First-principles data

crystal, symmetry, system, method, remark, result, experimental value
Ga3Al2N4P, Cm, "neutral Ga vacancy (site 3 of 3), 30-atom cell", DFT (r2SCAN), -, theoretical E_gap (HOMO-LUMO) 0.497 eV, -
PdNi5, #164, -, r2SCAN+rVV10, -, V/N 11.3 Å³ per atom, -
L12 MnNi3, #221, -, DFT (r2SCAN), -, electronic density of states near the Fermi level (within about 0.4 eV) 0.656 states/eV per atom; spin polarisation near the Fermi level -18.41 %; maximum site-projected spin moment 3.559 μB, "ordered moment 3.18 μB (for Mn, ordered alloy, average Mn moment)"
ScPd7P2, #139, "neutral Pd vacancy (V(Pd)) (4-fold site), 30-atom supercell, elemental reference states", N12, doubtful: it includes the strain energy of another functional's geometry, formation enthalpy 1.43 eV, -
HgBr2, P-3m1, "neutral Br vacancy, 27-atom cell, Br-rich", rev-vdW-DF2, -, formation enthalpy 2.31 eV, -
Sc2FePt, #123, "(110)-oriented surface, film thickness 4.5 Å", DFT (PBEsol), -, surface formation energy 1.61 J/m^2, -
In6Ga2As5Sb3, #8, "Sn substitutional on Sb (Sn(Sb)) (site 2 of 3), 1 out of 6", DFT (r2SCAN), -, "length of lattice vector a 28.75 Å; b 4.337 Å; c-axis length 7.574 Å; doped-site bond distance d_avg, averaged over the 4 nearest neighbours 2.680 Å; change in cell volume per atom -0.121 %", -
BaPd4Ge4, I4/m, "(001) surface, 4.8 Å film", DFT (r2SCAN), -, average distance from each atom to its closest neighbor 2.570 Å; z_max − z_min of the slab's atomic positions 2.656 Å; shortest nearest-neighbor distance 2.456 Å, -
LuNiAl2, Cmcm, "(001) surface, 16.9 Å film", hybrid DFT (HSE06), doubtful: it includes the strain energy of another functional's geometry, surface formation energy 1.98 J/m^2, -
Pd2AuBi4, #166, -, MACE-MPA-0 (machine-learned potential), -, K_0 61 GPa, -
beryllium hydride, #122, "(110)-oriented surface, film thickness 5.6 Å", DFT (r2SCAN), -, ionization energy 7.79 eV, -
TlSe-type TlInTe2, I4/mcm, "(101) surface, 10.8 Å film", hybrid DFT (HSE06), -, theoretical E_gap 1.10 eV, bulk TlInTe2 (I4/mcm): band gap 0.86 eV (indirect)
CdHg2Se2Te, #36, -, sX-LDA, -, theoretical E_gap 0.30 eV, -
Y2HfZrZn12, #187, -, DFT (PBEsol), -, ΔH_f -0.28 eV/atom, -
W2S3Te, P2/m, "sheet, 1 layer", rev-vdW-DF2, -, cleavage energy 0.43 J/m^2, -
Pd6Ag5Bi, Cmmm, -, DFT (PBEsol), -, lowest optical-branch frequency at the BZ center (negative for an imaginary mode) 73.16 cm⁻¹, -
BaAg2, #191, "(11-20)-oriented surface, film thickness 14.4 Å", PET-MAD-S 1.6 (machine-learned potential), -, surface formation energy 0.65 J/m^2, -
ZrSn4S2Se8, #8, "nanosheet, thickness 1 layer", r2SCAN+D3(BJ), -, ΔH_f -0.59 eV/atom, -
Ru, R-3m, "neutral H interstitial, 36-atom cell", r2SCAN+D3(BJ)-ATM+SOC, -, electronic density of states near the Fermi level (within about 0.4 eV) 0.841 states/eV per atom, -
Ge5Si7, P2, "Al substituting for Ge (site 1 of 3), 1 in 10", DFT (r2SCAN), -, ΔE_sub 0.68 eV, -
VNbW2O10, P4mm, "neutral O vacancy (next to 1 Nb), 28-atom cell", hybrid DFT (HSE06), -, theoretical E_gap (HOMO-LUMO) 0.000 eV; maximum site-projected spin moment 1.107 μB, -
H8CdCuO4Cl4, #2, "neutral H vacancy (V(H)) (site 3 of 4), 36-atom simulation cell", DFT (PBEsol), -, net magnetic moment of the simulation cell (spin only) 1 μB; maximum site-projected spin moment 0.569 μB, -
calcium stannate, #148, "Sr substitutional on Ca (Sr(Ca)), 1 out of 6", B1WC, -, theoretical largest E_g near the Fermi energy 4.497 eV; theoretical E_gap (HOMO-LUMO) 4.497 eV, "undoped CaSnO3 (R-3): band gap 4.4 eV (powder, optical absorption)"
Y3Sc5S8, #166, "In substitutional on Sc (In(Sc)) (site 1 of 3), 1 out of 10", DFT (PBEsol), -, electronic density of states near the Fermi level (within about 0.4 eV) 0.454 states/eV per atom, -